Computed values

optB88-vdW gives InGa2SbAs2 (P3m1, No. 156) (remark: without LO-TO splitting) an ω_max(Γ) of 239 cm⁻¹.

SevenNet-l3i5 (machine-learned potential) predicts that SnGe2O6 (C222, No. 21) (remark: without LO-TO splitting) has an ω_max(Γ) of 958 cm⁻¹.

BLYP predicts that delta-tungsten carbide (remark: without LO-TO splitting) has an ω_max(Γ) of 569 cm⁻¹.

rigid-ion Morse (force field) gives ilmenite-type zinc metastannate (R-3, No. 148) (biaxial ε∥ = +3%, (0001) plane) (remark: without LO-TO splitting) an ω_max(Γ) of 726 cm⁻¹.

MACE-MPA-0 (machine-learned potential) gives Mn6AuAlC2 (P4/mmm, No. 123) (remark: without LO-TO splitting) an ω_max(Γ) of 604 cm⁻¹.

PET-MAD-S 1.6+D3(BJ) (machine-learned potential) gives Hf3S4Se2 (P3m1, No. 156) (remark: without LO-TO splitting) an ω_max(Γ) of 321 cm⁻¹.

r²SCAN gives GaBN2 (P3m1, No. 156) (remark: without LO-TO splitting) an ω_max(Γ) of 1056 cm⁻¹.

GFN1-xTB (tight binding) predicts that ordered W0.5Mo0.5S2 (P-6m2, No. 187) (remark: doubtful: it relaxed to a cell whose proportions differ from the given one's by over 8%; without LO-TO splitting) has an ω_max(Γ) of 445 cm⁻¹.

SevenNet-0+D3(BJ) (machine-learned potential) predicts that Pb2SnTiO6 (P4/mmm, No. 123) (remark: without LO-TO splitting) has an ω_max(Γ) of 742 cm⁻¹.

AM05 gives HfSiO4 (Cmmm) (remark: without LO-TO splitting) an ω_max(Γ) of 851 cm⁻¹. Experimentally, HfSiO4 (I41/amd) has a highest zone-centre phonon of 1022 cm⁻¹ (powder, Raman spectroscopy).

GGA-PBE predicts that rock-salt indium(III) nitride (under biaxial strain of -2.25% in the (001) plane, other dimensions fixed) (remark: without LO-TO splitting) has an ω_max(Γ) of 319 cm⁻¹. Measurements on InN (F-43m) find a highest zone-centre phonon of 457 cm⁻¹ (film, Raman scattering).

PBE+D3(BJ) predicts that InGa3S4 (P3m1) (remark: without LO-TO splitting) has an ω_max(Γ) of 355 cm⁻¹.

GGA-PBE gives HfMoN2 (P-6m2, No. 187) (remark: without LO-TO splitting) an ω_max(Γ) of 507 cm⁻¹.

GGA-PBEsol gives Ge3Si3N8 (R3) (remark: without LO-TO splitting) an ω_max(Γ) of 902 cm⁻¹.

GGA-PBE gives ordered Hf0.5Zr0.5N (P-6m2, No. 187) (ε_[0001] = +3.6%, uniaxial) (remark: without LO-TO splitting) an ω_max(Γ) of 568 cm⁻¹.

GFN1-xTB (tight binding) predicts that ZrSi5C4Ge2 (Pmm2, No. 25) (remark: doubtful: it relaxed to a cell whose proportions differ from the given one's by over 8%; without LO-TO splitting) has an ω_max(Γ) of 799 cm⁻¹.

MS2 gives gallium(III) arsenide (remark: without LO-TO splitting) an ω_max(Γ) of 274 cm⁻¹. As measured, GaAs (F-43m) has a highest zone-centre phonon of 267.5 cm⁻¹ (zone-centre TO phonon).

GGA-PBEsol gives Al6P5As (P3m1) (remark: without LO-TO splitting) an ω_max(Γ) of 472 cm⁻¹.

GGA-PBEsol predicts that a sheet of ZnI2 (remark: without LO-TO splitting) has an ω_max(Γ) of 216 cm⁻¹.

MACE-MPA-0 (machine-learned potential) predicts that Ga2GeSiO7 (Cm) (remark: without LO-TO splitting) has an ω_max(Γ) of 1001 cm⁻¹.

PET-OMAD-S (machine-learned potential) predicts that cesium silver indium chloride (Fm-3m, No. 225) (constrained to the Cs2AgInBr6 lattice) (remark: without LO-TO splitting) has an ω_max(Γ) of 217 cm⁻¹.

GGA-PBEsol predicts that K2TaNbO6 (Amm2, No. 38) (under biaxial strain of +1.5% in the (001) plane, other dimensions fixed) (remark: without LO-TO splitting) has an ω_max(Γ) of 837 cm⁻¹.

GGA-PBEsol gives TaTiSi2 (Cmmm, No. 65) (biaxial ε∥ = -2%, (001) plane) (remark: without LO-TO splitting) an ω_max(Γ) of 380 cm⁻¹.

PET-OMAD-S+D3(BJ) (machine-learned potential) gives ordered WSe0.5Te1.5 (P3m1, No. 156) (P = 4.5 GPa) (remark: without LO-TO splitting) an ω_max(Γ) of 289 cm⁻¹.